Computed values

Ta3Zn2N2 (P63/mmc); r2SCAN; average volume per atom: 13 Å³ per atom
monoclinic KCr$_{20}$S$_{32}$ (No. 8); r2SCAN; average volume per atom: 21 Å³ per atom
orthorhombic Cs$_2$CuAu$_2$ (No. 64); r2SCAN+rVV10; average volume per atom: 30 Å³ per atom
monoclinic GaVO$_4$ (No. 12); r2SCAN; average volume per atom: 11 Å³ per atom
triclinic BaBiO$_3$ (No. 2); PBEsol; average volume per atom: 17 Å³ per atom [measured: BaBiO3 (C2/m): volume = 16.42 Å³/atom (diffraction)]
monoclinic CaLaAlHfO$_6$ (No. 7); r2SCAN; average volume per atom: 12 Å³ per atom
monoclinic Hg$_2$Co$_{12}$Si$_{16}$O$_{41}$Cl$_8$ (No. 8); r2SCAN+U+rVV10; average volume per atom: 14 Å³ per atom
monoclinic Au$_5$Zn (No. 12); LDA; average volume per atom: 16 Å³ per atom
monoclinic Mn$_2$Ti$_3$SnO$_{12}$ (No. 4); r2SCAN+U; average volume per atom: 10 Å³ per atom
Li2S2O7 (Pnma); r2SCAN; average volume per atom: 12 Å³ per atom
monoclinic Ba$_2$Ca$_2$SnTe$_5$ (No. 5); HSE06; average volume per atom: 37 Å³ per atom
BaGeB2O6 (I4/m); r2SCAN+rVV10; average volume per atom: 11 Å³ per atom